First-principles data

| Compound | Symmetry | Theory | Average volume per atom [Å³/atom] | expt. |
|---|---|---|---|---|
| orthorhombic MnCo₅Ni₄ intermetallic | Pmmm | SevenNet-0 (machine-learned potential) | 10.7 | - |
| orthorhombic Co₇Pt intermetallic | Immm | DFT-PBEsol | 11.1 | - |
| Fr2TaOCl5 | I4mm | DFT-PBEsol | 30.5 | - |
| monoclinic AgHg₂GaS₂Se₂ | Cm | DFT-HSE06 | 25.7 | - |
| tetragonal CsO₄Br | I4₁/amd | MACE-MPA-0 (machine-learned potential) | 21.8 | volume 20.42 Å³/atom (diffraction) |
| trigonal PtNi₃Al₆ intermetallic | P3m1 | DFT-PBEsol | 14.1 | - |
| orthorhombic AuHS | Aem2 | rVV10 | 18.6 | - |
| triclinic In₂Al₂AsSb₃ | P1 | PET-OMAD-S+D3(BJ) (machine-learned potential) | 29.0 | - |
| triclinic PtTeS₄ | P1̄ | HSE06+D3(BJ) | 20.5 | - |
| monoclinic Al₂Ge₂O₇ | P2₁/c | DFT-r2SCAN | 11.4 | Al2Ge2O7 (C2/c): volume 11.39 Å³/atom (diffraction) |
| monoclinic manganese copper iron germanide (MnCu₃Fe₂Ge₆) | C2/m | PET-OMat-S (machine-learned potential) | 15.1 | - |
| monoclinic Co₆Al₇Ga intermetallic | Pm | DFT-PBEsol | 12.6 | - |